According to r2SCAN meta-GGA, LaRh in Cmcm has a magnetic moment of 0.0 Bohr magnetons per atom.

According to r2SCAN meta-GGA, BaCo2Ga9 in P6/mmm has a magnetic moment of 0.0 Bohr magnetons per atom.

At the r2SCAN meta-GGA level, Cs2ZnCo2S4 in P42/nnm shows a magnetic moment of 0.0 Bohr magnetons per atom.

At the r2SCAN meta-GGA level, CuMn3Cr4O12 in Imm2 (remark: the magnetic order is undecided) shows a magnetic moment of 1.1 Bohr magnetons per atom.

According to HSEsol, Cs2NaAgBr6 in I4/mmm has a magnetic moment of 0.0 Bohr magnetons per atom.

At the GGA-PBE level, RhPt3Zn4 in Im-3m shows a magnetic moment of 0.0 Bohr magnetons per atom.

At the r²SCAN+rVV10 level, Al(OH)3 in R-3c shows a magnetic moment of 0.0 Bohr magnetons per atom.

At the r²SCAN+D4 level, LaAlCO in P4/nmm shows a magnetic moment of 0.0 Bohr magnetons per atom.

At the r2SCAN meta-GGA level, CuNi2TeO6 in P1 shows a magnetic moment of 0.1 Bohr magnetons per atom.

According to r²SCAN+rVV10, CsClF2 in R-3m has a magnetic moment of 0.0 Bohr magnetons per atom.

According to r²SCAN+rVV10, USbAs in P4/nmm has a magnetic moment of 0.0 Bohr magnetons per atom.

At the r2SCAN meta-GGA level, NaOH·3H2O in Cm shows a magnetic moment of 0.0 Bohr magnetons per atom.

According to GGA-PBE, KUO2(AsO4) in Cmme has a magnetic moment of 0.0 Bohr magnetons per atom.

According to r2SCAN meta-GGA, NaPbTiOsO6 in Cm has a magnetic moment of 0.0 Bohr magnetons per atom.

According to GGA-PBE, Ba3GeO5 in I4/mcm has a magnetic moment of 0.0 Bohr magnetons per atom.

According to r²SCAN+rVV10, Ge2RuI6 in C2/m has a magnetic moment of 0.0 Bohr magnetons per atom.

According to r2SCAN meta-GGA, Na2CaCuF7 in Cmmm has a magnetic moment of 0.0 Bohr magnetons per atom.

According to r2SCAN meta-GGA, SrReO3 in Pnma has a magnetic moment of 0.6 Bohr magnetons per atom.

At the r²SCANh level, LiBiSe2 in P-3m1 shows a magnetic moment of 0.0 Bohr magnetons per atom.

At the GGA-PBE level, La5Bi3 in P63/mcm shows a magnetic moment of 0.0 Bohr magnetons per atom.

According to r²SCAN+rVV10, PdTiF6 in R-3 has a magnetic moment of 0.0 Bohr magnetons per atom.

According to r2SCAN meta-GGA, Mn2OTe in P4/mmm has a magnetic moment of 0.0 Bohr magnetons per atom.

According to r²SCAN+rVV10, V2NiBeSi2 in P-4m2 has a magnetic moment of 0.0 Bohr magnetons per atom.

According to r2SCAN meta-GGA, Ba4Mg2O3N2 in P-3m1 has a magnetic moment of 0.0 Bohr magnetons per atom.

At the r2SCAN meta-GGA level, Y3PbB in Pm-3m shows a magnetic moment of 0.0 Bohr magnetons per atom.

According to r2SCAN meta-GGA, Sc5Ru3 in P63/mcm has a magnetic moment of 0.0 Bohr magnetons per atom.

According to GGA-PBE, Cs4MgBiP in R3m has a magnetic moment of 0.0 Bohr magnetons per atom.

According to GGA-PBE, MnB in Pm-3m has a magnetic moment of 0.5 Bohr magnetons per atom. In the lab, MnB (orthorhombic FeB-type, Pnma) shows a saturation moment per atom of 0.915 μB (ceramic, 5 K, SQUID magnetic hysteresis).

According to r2SCAN meta-GGA, CaAg in Pm-3m has a magnetic moment of 0.0 Bohr magnetons per atom.

At the HSE06 hybrid DFT level, NaCd4As3 in R-3m shows a magnetic moment of 0.0 Bohr magnetons per atom.

According to r²SCAN+U, CrF3 in P6322 has a magnetic moment of 0.0 Bohr magnetons per atom.

At the GGA-PBE level, manganite (MnO(OH)) shows a magnetic moment of 0.0 Bohr magnetons per atom.